* ordered Sn1.5Ge1.5N4 [R3]: DFT-PBEsol electron effective mass 0.13 electron masses
* Mo2ReS6 [P3m1]: PBE+D3(BJ) density of states within about 0.2 eV of the Fermi level 0.385 states/eV per atom, spin polarisation near the Fermi level 19.44 %, largest spin moment on one atom 0.403 μB
* B2 NiAl, -2.4% [001] uniaxial strain, lateral dimensions fixed: EAM (force field) energy relative to the unstrained cell 4.430 meV/atom, uniaxial stress, positive in tension -5.554 GPa
* 1T-HfS2, sheared by +1.12% between the [1-100] and [11-20] axes: DFT (LDA) calculated band gap 0.54 eV; vs expt.: unstrained HfS2 (P-3m1): band gap 1.96 eV (indirect)
* Pt [Fm-3m]: DFT-PBE volume 15.6 Å³ per atom; vs expt.: volume 15.08 Å³/atom (diffraction)
* VPtSi [F-43m]: DFT-PBEsol magnetic moment 0.33 μB per atom
* Mg2Zn3O5 [Cm]: SevenNet-0 (machine-learned potential) bulk modulus 122 GPa
* Co3NiGeSi3 [Pm], using the Pt3NiGeSi3 cell parameters: PW91 density of states within about 0.2 eV of the Fermi level 0.646 states/eV per atom
* HfSnS4 [Pmmn]: DFT-PBEsol density 4.987 g/cm³, mean distance to the nearest neighbour 2.466 Å, lattice constant a 3.636 Å, lattice constant b 4.941 Å, lattice constant c 15.77 Å, mean distance from the Sn site to its 4 nearest neighbours 2.507 Å
* Au3Sn [P-6m2]: DFT-PBEsol density of states within about 0.2 eV of the Fermi level 0.314 states/eV per atom, mean Fermi velocity 11.36 10⁵ m/s
* Mo2RuCo [P3m1]: LAK (remark: doubtful: it includes the strain energy of another functional's geometry) formation energy 0.31 eV per atom
* B1 CaSe: revPBE mean electronic relative permittivity 5.474, long-wavelength refractive index (mean over directions) 2.340, birefringence (extraordinary less ordinary index) 0.000; vs expt.: electronic permittivity 5.04 (rock-salt), refractive index 2.274 (B1, at 589 nm)
* Ti2N2ClBr [Pmm2], (001) in-plane biaxial strain of +1.5%: DFT (LDA) lowest optical phonon at the zone centre (negative if imaginary) 81.87 cm⁻¹
* Sn2SSe, sheet, +2.4% uniaxial strain along a shortest lattice vector: HSE06@PBE calculated band gap 1.10 eV
* BaHfTi2O7 [Imma], external pressure of 8 GPa: DFT (r2SCAN) lattice constant a 6.812 Å, lattice constant b 7.301 Å, lattice constant c 10.46 Å, density 6.688 g/cm³, mean distance to the nearest neighbour 1.993 Å, shortest distance from Ti to its first shell of neighbours 1.815 Å
* ordered Mo0.75W0.25Te2 [Imm2]: PBE0 calculated band gap 1.89 eV
* Zr3SiO8 [P2/m], on the lattice of Sn3SiO8: PBE0@PBE calculated band gap 5.51 eV
* In2BAs3 [P3m1], (0001) in-plane biaxial strain of +2%: PET-OMAD-S (machine-learned potential) energy relative to the unstrained cell 6.275 meV/atom, mean in-plane stress, positive in tension 2.116 GPa
* HfSiTe, 2D sheet, +2% in-plane biaxial strain: SevenNet-0 (machine-learned potential) lowest optical phonon at the zone centre (negative if imaginary) 41.54 cm⁻¹
* ordered Sn0.5Ge0.25Si0.25 [P2_1/m]: DFT (r2SCAN) (remark: doubtful: the gap is so narrow that the bands may be inverted) hole mass (harmonic mean over directions) 0.049 m_e
* Ag2AuBi [F-43m]: DFT-PBE formation energy 0.09 eV per atom
* PbCd2SeTe2 [Imm2]: hybrid DFT (HSE06) calculated smallest direct gap 1.550 eV
* MgCd2HgTe4 [Cm]: HSE06@PBE calculated smallest direct gap 1.462 eV
* LaRhGe3 [I4mm], (110) in-plane biaxial strain of -1.5%: optB88-vdW density of states within about 0.2 eV of the Fermi level 0.340 states/eV per atom, energy relative to the unstrained cell 4.628 meV/atom, mean in-plane stress, positive in tension -2.392 GPa